DFT results

r²SCAN run on Ga₂PtTe₄ in P3̄m1 finished: density = 6.49 g/cm³, energy above competing phases = 15 meV/atom
r²SCAN run on In₂Lu₆Ni in Immm finished: energy of formation = -0.4 eV/atom
r2SCAN+D4 run on CCl₃NSi in R3m finished: density = 1.66 g/cm³, energy above competing phases = 340 meV/atom
r²SCAN run on ClCoLiS in I2₁2₁2₁ finished: energy of formation = -1.1 eV/atom
r²SCAN run on C₃U₂W₂ in C2/m finished: volume = 14 Å³/atom
r²SCAN run on Mn2NiPdAs2 in P4/nmm finished: largest atomic moment = 4.08 μB, magnetisation = 1.03 T, size of the spin polarisation at Fermi level = 77 %, lead of parallel spins over the best other order = 15 meV per magnetic atom
GGA-PBE run on chalcopyrite BeCN2 in I-42d finished: volume = 6 Å³/atom
GGA-PBE run on rock-salt lanthanum monotelluride in Fm3̄m, compare: elements finished: volume in PBE = 34.12 Å³ per atom, formation energy in PBE = -1.590 eV per atom; vs expt.: volume = 33.11 Å³/atom (diffraction), formation enthalpy = -279.2 kJ/mol (298 K, Knudsen effusion mass spectrometry)
GGA-PBE run on CsK₃Se in Pm3̄m finished: energy of formation = -0.5 eV/atom
HSE run on O₉Tl₈V₂ in R3̄m finished: calculated band gap = 1.9 eV
HSE run on chalcopyrite magnesium germanium diarsenide finished: calculated band gap = 1.5 eV
r2SCANh run on LiN₆Na₂O₂Sc in C2/m finished: volume = 11 Å³/atom
r²SCAN run on Heusler LuNi₂Sn in Fm3̄m finished: density = 10.70 g/cm³, energy above competing phases = 33 meV/atom, cohesive energy = 4.70 eV/atom, states at Fermi level = 0.59 per eV per atom
r²SCAN run on MgMn2Ni4Al in P4/mmm finished: magnetisation = 1.18 T, size of the spin polarisation at Fermi level = 38 %, lead of parallel spins over the best other order = 70 meV per magnetic atom
r²SCAN run on Ba₂O₆Rb₂ in I2₁3 finished: density = 5.04 g/cm³, energy above competing phases = 69 meV/atom, cohesive energy = 3.90 eV/atom
r²SCAN run on CaAu2ZnSi in P4/nmm finished: energy of formation = -0.5 eV/atom
r²SCAN run on HfOsB in P-62m finished: volume = 13 Å³/atom
r²SCAN run on zinc tin nitride in Pm finished: energy of formation = -0.1 eV/atom
r²SCAN run on Ag₆F₁₀Mg₃ in Cmmm finished: energy of formation = -2.3 eV/atom
r2SCAN+rVV10 run on F₄HgPd in I4/mcm finished: density = 7.81 g/cm³, energy above competing phases = 22 meV/atom, cohesive energy = 2.98 eV/atom
HSEsol run on BaNaSb in P6₃/mmc finished: calculated band gap = 0.7 eV
r2SCAN+rVV10 run on AgAuI₂ in C2/m finished: density = 7.26 g/cm³, cohesive energy = 2.58 eV/atom
r2SCAN+U run on MoO₃Sc in R3c finished: largest altermagnetic splitting = 0.20 eV, mean altermagnetic splitting = 0.032 eV, lead of the best altermagnetic order over the best other = 10.8 meV per magnetic atom
r²SCAN run on AsMn₂SiSr in P4/mmm finished: energy of formation = -0.7 eV/atom